monoclinic Cd3MgSeTe3 (Pm) | HSEsol | computed band gap: 1.38 eV
orthorhombic Mg3STe2 (Imm2) | DFT-LDA | computed band gap: 1.76 eV
rhombohedral platinum (R-3m) | DFT (PBEsol) | computed band gap: 0.00 eV; vs experiment: Pt (phase not stated): band gap = 0 eV (a metal, no gap)
CaPb4Se3S2 (Cm) | HISS | computed band gap: 1.64 eV
monoclinic PbNb10Si (C2/m) | HSE12s | computed band gap: 0.00 eV
tetragonal silicon(IV) bromide (I-42m) | M06-SX | computed band gap: 5.82 eV
Mg2LaTaSe6 (R-3) | hybrid DFT (HSE06) | computed band gap: 1.23 eV
hexagonal CuNi2Ru (P-6m2), -1.5% uniaxial strain along [1-100] | HISS | computed band gap: 0.00 eV
tetragonal Ni2HfSi2 (I4/mmm) | DFT-LDA | computed band gap: 0.00 eV
rhombohedral InScLa2O6 (R-3), on the lattice of La2AlInO6 | hybrid DFT (HSE06) | computed band gap: 6.18 eV
rhombohedral Cd4MgSe5 (R3m), +1.2% biaxial strain in the (0001) plane | r²SCAN+D3(BJ)-ATM | computed band gap: 1.32 eV
tetragonal B3N2As (I-4m2), -3.6% uniaxial strain along [001], other dimensions held | GFN1-xTB (tight binding) | computed band gap: 3.23 eV
rhombohedral In2YNaBr6 (R3) | HSEsol | computed band gap: 4.15 eV
orthorhombic strontium tin oxide (Cmcm) | GW (G₀W₀@HSE06) | computed band gap: 4.69 eV; vs experiment: SrSnO3 (Pnma): band gap = 3.93 eV
Ga2Te5 (I4/m) | hybrid DFT (HSE06) | computed band gap: 1.63 eV; vs experiment: Ga2Te5 (I4/m): smallest direct gap = 1.36 eV (film, optical absorption corrected for scattering)
4H-SnS2 (P63mc), +1.12% shear strain between [1-100] and [0001] | DD-r²SCANH | computed band gap: 2.36 eV; vs experiment: unstrained SnS2 (4-layer polytype, P63mc): band gap = 2.22 eV (optical absorption)